CuSeO3 (P21/m); r²SCAN+rVV10; magnetic moment per atom 0.0 μB per atom; vs lab value: CuSeO3 (Pnma): saturation moment per atom 0.16 μB (powder, SQUID magnetometry in 1 T)